First-principles data

BaCu2SnSe4 in Ama2, -1.6% biaxial strain in the (100) plane by PET-OMAD-S (machine-learned potential) => V/N 25.2 Å³/atom; vs experiment: unstrained BaCu2SnSe4 (Ama2): volume 26.37 Å³/atom (298 K, diffraction)
Ba3 Nb2 O9 Zr1 in P3̄m1, #164 by r2SCAN meta-GGA => V/N 14.1 Å³/atom
yttrium orthoscandate in R3̄, #148 by DFT-LDA => V/N 12.4 Å³/atom
aluminium arsenide by PBE+D3 => V/N 23.1 Å³/atom; vs experiment: volume 22.67 Å³/atom (diffraction)
In8 S3 Se3 Te2 in P3m1, #156 by PET-MAD-S 1.6+D3(BJ) (machine-learned potential) => V/N 29.6 Å³/atom
Cu2CaSiTe4 in I-42m by PET-OMAD-S (machine-learned potential) => V/N 28.7 Å³/atom
Cl6 Mn1 Pb1 in Pmma, #51 by DFT-LDA => V/N 23.6 Å³/atom
Au1 Co2 in P6₃/mmc, #194, at p = 6 GPa by EAM (force field) => V/N 12.7 Å³/atom
Ge3 Ni4 Si1 in P2₁/m, #11 by PET-OMat-S (machine-learned potential) => V/N 13.3 Å³/atom
tetragonal lead tungsten oxide, at p = 6 GPa by CHGNet 0.3.0 (machine-learned potential) => V/N 14.3 Å³/atom; vs experiment: PbWO4 (I41/a) at ambient pressure: volume 14.81 Å³/atom (290 K, diffraction)
Si1 Sn1 in Imm2, #44 by GGA-PBEsol => V/N 26.8 Å³/atom
Mo2 N4 W1 Zr1 in P2/m, #10, (010) plane strained biaxially by +2% by GGA-PBE => V/N 10.9 Å³/atom
N4 Pb1 Si2 in I4̄2d, #122 by RPBE => V/N 12.3 Å³/atom
Ga3 In1 S3 Se1 in P3m1, #156, (0001) plane strained biaxially by +1.6% by PET-OMAD-S+D3(BJ) (machine-learned potential) => V/N 22.5 Å³/atom
Ge1 Si1 in P3m1, #156 by optB88-vdW => V/N 22.1 Å³/atom
lithium calcium germanate in I4̄2m, #121, (001) plane strained biaxially by -1.5% by r2SCAN+rVV10 => V/N 10.7 Å³/atom; vs experiment: unstrained Li2CaGeO4 (I-42m): volume 10.89 Å³/atom (diffraction)
Suzuki phase Li₆MgBr₈ by PET-MAD-S 1.6 (machine-learned potential) => V/N 21.9 Å³/atom
C1 Zn2 in Fm3̄m, #225 by GGA-PBEsol => V/N 11.2 Å³/atom
Ca1 Ga2 P2 in P6₃/mmc, #194, at p = 3 GPa by WC => V/N 20.1 Å³/atom
TiV2NbO8 in Cmm2 by GGA-PBEsol => V/N 10.4 Å³/atom
Ge1 Sn1 in P6₃/mmc, #194 by PET-MAD-S 1.6 (machine-learned potential) (remark: doubtful: it relaxed to a cell whose proportions differ from the given one's by over 8%) => V/N 24.5 Å³/atom
Ge1 O4 Si1 in Imm2, #44, at p = 2.5 GPa by PET-OMat-S (machine-learned potential) => V/N 17.9 Å³/atom
Co2As in P4/nmm by r2SCAN meta-GGA => V/N 12.3 Å³/atom; vs experiment: Co2As (P-62m): volume 12.40 Å³/atom (diffraction)
In2PSb in P4/mmm by PET-MAD-S 1.6 (machine-learned potential) => V/N 24.6 Å³/atom
hcp Y in P63/mmc by GGA-PBE => V/N 32.8 Å³/atom; vs experiment: volume 33.79 Å³/atom (diffraction)
C1 N1 Nb2 in P4/mmm, #123 by r2SCAN meta-GGA => V/N 11.0 Å³/atom
O4 Si1 Sn1 in F4̄3m, #216 by r2SCAN meta-GGA => V/N 22.3 Å³/atom
C5 Ge1 Si4 in P3m1, #156, (0001) plane strained biaxially by +1% by PET-MAD-S 1.6+D3(BJ) (machine-learned potential) => V/N 10.7 Å³/atom
3C-carborundum in F4̄3m, #216 by GGA-PBEsol => V/N 10.3 Å³/atom; vs experiment: volume 10.35 Å³/atom (diffraction)
indium(II) telluride in P6₃/mmc, #194, (0001) plane strained biaxially by -2.4% by PBE+D3 => V/N 35.9 Å³/atom; vs experiment: unstrained InTe (Fm-3m): volume 29.22 Å³/atom (diffraction)
PdNiSi2 in Pmn21, +3% uniaxial strain along [001] by PET-OMat-S (machine-learned potential) => V/N 13.7 Å³/atom
Al1 O4 Rb1 Si1 in P6₃, #173, uniaxial [112̄0] strain of +3% by PET-OMAD-S+D3(BJ) (machine-learned potential) => V/N 15.0 Å³/atom